Simulation summary

| compound | space group | system | method | remark | result | measured |
|---|---|---|---|---|---|---|
| rhombohedral ZnCdSeTe | R3m | - | r2SCAN | - | calculated band gap 0.38 eV | - |
| CaV2O6 | C2/m | +1% uniaxial strain along [001] | vdW-DF2 | - | calculated band gap 2.50 eV | - |
| trigonal NiRe$_2$O$_8$ | P$\bar{3}$m1 | under biaxial strain of +3% in the (0001) plane | rVV10 | without LO-TO splitting | top optical phonon 965 cm-1 | - |
| CsTiO6I | P312 | - | PBEsol | - | bulk modulus 52 GPa | - |
| tetragonal AgGaGeSe$_4$ | I$\bar{4}$ | - | HSE06 | - | calculated band gap 2.23 eV | AgGaGeSe4 (tetragonal): band gap = 2.27 eV |
| trigonal Ga$_4$AlBAs$_6$ | P3m1 | - | r2SCAN | - | volume 21.3 Å³/atom | - |
| cubic Pt$_3$Cd | Pm$\bar{3}$m | at the lattice parameters of Pt$_3$Ag | HISS | - | calculated band gap 0.00 eV | - |
| MgSrZn2O4 | I-42m | - | SevenNet-l3i5 (machine-learned potential) | - | lowest optical phonon at the zone centre (negative if imaginary) 128.3 cm⁻¹ | - |
| Au5Sn | R32 | - | PBEsol | - | density of states within about 0.4 eV of the Fermi level 0.275 states/eV per atom | - |
| hexagonal MoP | P6$_3$/mmc | - | PBEsol | without LO-TO splitting | top optical phonon 458 cm-1 | MoP (P-6m2): highest zone-centre phonon = 409 cm⁻¹ (single crystal, Raman at room temperature) |
| orthorhombic V$_5$Mo$_3$ | Pmm2 | - | r2SCAN | - | phonon-limited resistivity at 300 K 15.2 μΩ cm | - |
| AlB2-type NbB2 | P6/mmm | - | SCAN | - | density of states within about 0.4 eV of the Fermi level 0.336 states/eV per atom | - |
| trigonal Sc$_3$Sb$_2$Se | P$\bar{3}$m1 | at the lattice parameters of Y$_3$Sb$_2$Se | HSE06 | - | calculated band gap 0.00 eV | - |
| InAl3BN5 | R3m | - | optB88-vdW | doubtful: it includes the strain energy of another functional's geometry | energy of formation -0.97 eV/atom | - |
| hexagonal Zr$_3$Al | P6$_3$/mmc | - | r2SCAN+rVV10 | - | energy of formation -0.31 eV/atom | - |
| orthorhombic PtPdAgGa | Cmm2 | - | optB88-vdW | - | density of states within about 0.4 eV of the Fermi level 0.277 states/eV per atom | - |
| trigonal MgZn$_2$S$_3$ | P3m1 | at p = 1 GPa | PBEsol+D3 | - | volume 19.5 Å³/atom | - |
| Cd4Al | Immm | - | LDA | doubtful | density of states within about 0.2 eV of the Fermi level 0.310 states/eV per atom | - |
| cubic ZnS | - | shear strain of +1.5% between the [110] and [001] directions | PBEsol | - | lowest optical phonon at the zone centre (negative if imaginary) 278.8 cm⁻¹; mean lattice thermal conductivity at 300 K 40.46 W/(m K); mean lattice thermal conductivity at 300 K with a single isotope of each element 46.75 W/(m K) | unstrained ZnS (F-43m): thermal conductivity = 27.2 W/(m K) (298 K, multispectral-grade CVD) |
| monoclinic Zn$_2$HgAsI$_3$ | Pm | under biaxial strain of +1.6% in the (010) plane | PBEsol | - | lowest optical phonon at the zone centre (negative if imaginary) 23.38 cm⁻¹ | - |
| cristobalite-type AlPO$_4$ | I$\bar{4}$ | uniaxially strained by +1.5% along [100] | PET-MAD-S 1.6 (machine-learned potential) | - | volume 15.7 Å³/atom | unstrained AlPO4 (P3221): volume = 12.88 Å³/atom (298 K, diffraction) |
| rhombohedral MgLa$_2$ZrO$_6$ | R3 | - | SevenNet-l3i5 (machine-learned potential) | - | shear modulus (Hill average) 60.61 GPa; Young's modulus (Hill average) 152.8 GPa; elastic constant C11 237.7 GPa; elastic constant C12 108.5 GPa; elastic constant C13 54.67 GPa; elastic constant C33 122.8 GPa | - |
| Zr4W | I4/m | - | r2SCAN | without LO-TO splitting | top optical phonon 195 cm-1 | - |
| tetragonal SnGeSi$_4$ | I$\bar{4}$m2 | shear strain of +2.4% between the [110] and [001] directions | PBEsol | - | lowest optical phonon at the zone centre (negative if imaginary) 75.25 cm⁻¹ | - |
| cubic Nb$_4$Rh$_4$Bi$_3$Sb | P$\bar{4}$3m | - | MACE-MPA-0 (machine-learned potential) | - | lowest optical phonon at the zone centre (negative if imaginary) 75.57 cm⁻¹ | - |
| monoclinic HfZrS$_4$ | P2/m | uniaxially strained by -3% along [010] | r2SCAN+D3(BJ) | - | volume 22.4 Å³/atom | - |
| InAl2NAs2 | P3m1 | +1.5% biaxial strain in the (0001) plane | vdW-DF3-opt2 | - | energy relative to the unstrained cell 4.468 meV/atom; mean in-plane stress, positive in tension 2.368 GPa | - |
| orthorhombic Rb$_2$V$_2$BrCl$_5$ | Amm2 | - | MACE-MPA-0 (machine-learned potential) | not the ground state | highest zone-centre vibration of the computed cell 255.8 cm⁻¹; energy of mixing from RbVBr3 and RbVCl3 in the P63/mmc structure 1.935 meV/atom | - |
| orthorhombic TiTe$_2$ | Pbcn | - | optB86b-vdW | - | density of states within about 0.4 eV of the Fermi level 0.638 states/eV per atom | - |
| tetragonal AuAlS$_2$ | I4/mcm | - | WC | - | density of states within about 0.2 eV of the Fermi level 0.186 states/eV per atom | - |
| rhombohedral AlGeTe$_2$ | R$\bar{3}$m | - | optB86b-vdW | - | density of states within about 0.2 eV of the Fermi level 0.355 states/eV per atom; mean Fermi velocity 7.672 10⁵ m/s | - |
| orthorhombic Hf$_6$Mo$_2$WPd$_3$ | Cmmm | - | vdW-DF3-opt2 | - | volume 18.0 Å³/atom | - |